Calculated properties

When AuAg₂AsS₄ in P4̄2m is calculated with PBEsol, the density is 5.861 g/cm³, the mean distance to the nearest neighbour is 2.344 Å, the lattice constant a is 5.539 Å, the lattice constant c is 5.688 Å and the mean distance from the Ag site to its 4 nearest neighbours is 2.490 Å.
When Mg₂TiSiO₆ in R3 (uniaxially strained by +3% along [0001]) is calculated with PBE (remark: without LO-TO splitting), the highest zone-center phonon is 701 cm-1.
When a sheet of Ga4TeSeS2 (+2% biaxial strain in its plane) is calculated with PBEsol, the electron effective mass is 0.19 m_e.
When HfTiO4 in P-4m2 (on the lattice of HfZrO4) is calculated with r2SCAN (remark: without LO-TO splitting), the highest zone-center phonon is 632 cm-1.
We ran revPBE on Ni₅CuSb₂ in Amm2 and found that its formation energy is 0.0 eV/atom.
When B2 TiRu in Pm3̄m is calculated with r2SCAN, the density of states within about 0.2 eV of the Fermi level is 0.238 states/eV per atom and the mean Fermi velocity is 6.663 10⁵ m/s.
When Fe3Co2Pd in P-3m1 is calculated with MACE-MPA-0 (machine-learned potential), the elastic constant C44 is 61.55 GPa.
We ran revPBE on Fe₃Co₂Ni in P3̄m1 and found that its magnetic moment is 2.0 μB/atom.
We ran revPBE on PbCdS₂O₆ in Pm (-0.75% (001) biaxial strain) and found that its electron effective mass is 1.04 m_e.
When MnPdPt₂ in P4mm is calculated with PBEsol, the theoretical band gap is 0.0 eV.
We ran HSE03 on NbV₃O₈ in Cmmm and found that its magnetic moment is 0.3 μB/atom.
We ran PBE+D3(BJ) on HfPtS₄ in P2/m (uniaxially strained by +2% along [100]) and found that its lattice constant a is 5.745 Å, its lattice constant b is 3.583 Å, its lattice constant c is 5.848 Å, its density is 6.926 g/cm³, its mean distance to the nearest neighbour is 2.442 Å and its shortest distance from Pt to its first shell of neighbours is 2.416 Å.
When Be₄TeSe₇ in F4̄3m is calculated with r2SCAN (remark: doubtful), the density of states within about 0.4 eV of the Fermi level is 0.553 states/eV per atom.
We ran revPBE+D3 on RbLuSe₂ in R3̄m and found that its volume is 30 Å³/atom. Experimentally, RbLuSe2 (R-3m) has a volume of 29.06 Å³/atom (153 K, diffraction).
We ran r2SCAN+rVV10 on As₃N₅ in Imm2 and found that its volume is 11 Å³/atom.
We ran PBEsol on Li₂TaNbS₆ in R3 and found that its hole mass (harmonic mean over directions) is 0.717 m_e.
We ran SCAN on Fe₅Mn₃ in Im3̄m and found that its magnetic moment is 1.9 μB/atom.
When MnP-type FeAs in Pnma (+1.2% biaxial strain in the (010) plane) is calculated with LDA (remark: doubtful: the smearing may have much effect on the result), the largest spin moment on one atom is 0.925 μB. As measured, unstrained FeAs (MnP type, Pnma) has an ordered moment of 0.5 μB (for Fe, double-helical magnetic order).
When NbTi2ReS8 in P3m1 is calculated with PBE+D3(BJ), the density is 4.829 g/cm³, the mean distance to the nearest neighbour is 2.422 Å, the lattice constant a is 3.279 Å, the lattice constant c is 23.31 Å and the mean distance from the Ti site to its 6 nearest neighbours is 2.420 Å.
We ran PBEsol on halite (NaCl) (uniaxially strained by -1.5% along [111]) (remark: without LO-TO splitting) and found that its highest zone-center phonon is 174 cm-1. Experimentally, NaCl (Fm-3m) has a highest zone-centre phonon of 164 cm⁻¹ (film, far-infrared transmission).
When HfSiC₂ in R3m is calculated with HSE06@PBE, the theoretical band gap is 2.1 eV.
When Li8HfO6 in R-3 (+3% uniaxial strain along [0001], other dimensions held) is calculated with HSE06@PBE, the theoretical band gap is 6.9 eV.
We ran r2SCAN on SiGeP₂O in P2₁ and found that its mean distance from the P site to its 3 nearest neighbours is 2.281 Å.
When rock salt ScN (uniaxially strained by +1% along [001]) is calculated with PBEsol, the density of states within about 0.2 eV of the Fermi level is 0.030 states/eV per atom, the energy relative to the unstrained cell is 1.216 meV/atom and the uniaxial stress, positive in tension is 3.614 GPa.
When Cd₂SeTe in P3m1 is calculated with HSE06, the theoretical smallest direct gap is 0.700 eV.
We ran PBE0 on HgZnSSe in P3m1 and found that its theoretical band gap is 1.4 eV.
When BaHfNi₄Al₆ in P6/mmm (+1.2% (0001) biaxial strain) is calculated with PBEsol, the density of states within about 0.4 eV of the Fermi level is 0.609 states/eV per atom, the energy relative to the unstrained cell is 2.748 meV/atom and the mean in-plane stress, positive in tension is 2.177 GPa.
When PtCoPd₆ in R3̄m is calculated with PBEsol, the density of states within about 0.2 eV of the Fermi level is 1.387 states/eV per atom, the spin polarisation near the Fermi level is -29.63 % and the largest spin moment on one atom is 2.187 μB.
When BaCaTi2O6 in P4/mmm (P4/mmm order with 67% unlike pairs) is calculated with PBE, the theoretical band gap is 1.8 eV.
When InGa₄AsSb₄ in R3m (+1% (112̄0) biaxial strain) is calculated with PBE, the theoretical band gap is 0.0 eV.
When SnNbMoSe₆ in P3m1 is calculated with PBE, the theoretical band gap is 0.0 eV.
We ran LDA on Ga₃SbTe₆ in R3m and found that its volume is 27 Å³/atom.